DFT results

Mo1 S1 Te1 [Cm, no. 8] (under uniaxial strain of +3% in the [001] direction) was studied in GW (G0W0 from PBEsol), where its computed band gap equals 0.82 eV.

Within MACE-MPA-0 (machine-learned potential), Be1 Cd1 Hg1 Te3 [P3m1, no. 156] (under uniaxial strain of +1.5% in the [1-100] direction) is found to have an energy relative to the unstrained cell of 0.836 meV/atom and a uniaxial stress, positive in tension of 0.555 GPa.

Mg1 Pb1 S2 [P-6m2, no. 187] was studied in PET-OMat-S (machine-learned potential) (remark: doubtful: it includes the strain energy of another functional's geometry), where its formation energy equals -0.73 eV per atom.

B1 Ca2 O6 V1 [R3, no. 146] was studied in PET-OMat-S (machine-learned potential) (remark: without LO-TO splitting), where its highest zone-center phonon frequency equals 1081 cm⁻¹.

Ni1 Pd1 S2 [Pmm2, no. 25] was studied in GGA-PBEsol (remark: doubtful), where its density of states within about 0.2 eV of the Fermi level equals 0.258 states/eV per atom.

Within revPBE+D3(BJ), Br1 Hg1 P1 Sr1 [Pmm2, no. 25] is found to have a lowest optical phonon at the zone centre (negative if imaginary) of 45.91 cm⁻¹.

Within DFT-LDA, cubic double perovskite Sr2MnMoO6 [Fm-3m] is found to have a computed band gap of 0.00 eV.

Cr1 N2 Ta1 [Imm2, no. 44] was studied in GGA-PBE, where its density of states within about 0.2 eV of the Fermi level equals 0.530 states/eV per atom and its mean Fermi velocity equals 2.156 10⁵ m/s.

Within rigid-ion Morse (force field), Sr2ZrTiO6 [P4mm] is found to have an energy relative to the Pmm2 structure of 0.00 meV/atom.

Ge1 P8 Si5 [Pm, no. 6] was studied in GGA-PBEsol, where its formation energy equals 0.03 eV per atom.

Within GGA-PBE, Hf1 N3 Ta2 [P-6m2, no. 187] (at the lattice parameters of Ta2NbN3) is found to have a density of states within about 0.4 eV of the Fermi level of 0.328 states/eV per atom.

A sheet of Sn2S3Se was studied in GGA-PBEsol, where its formation energy equals -0.33 eV per atom.

As measured, Ge2 S1 Se1 (alloy, Pnma) has a smallest direct gap of 1.38 eV (polarised absorption and photoreflectance). Within revTPSS, Ge2 S1 Se1 [Pmn21, no. 31] is found to have a computed smallest direct gap of 1.129 eV.

Ti5Al2C3 [R-3m] (+1% uniaxial strain along [0001]) was studied in PET-MAD-S 1.6 (machine-learned potential), where its energy relative to the unstrained cell equals 1.064 meV/atom and its uniaxial stress, positive in tension equals 2.598 GPa.

Ge2 Hf1 O8 Ti1 [Cm, no. 8] was studied in r²SCAN (remark: doubtful), where its hole mass (harmonic mean over directions) equals 6.522 m_e.

Within rVV10, WSnS4 [P2/m] is found to have a density of states within about 0.4 eV of the Fermi level of 0.359 states/eV per atom.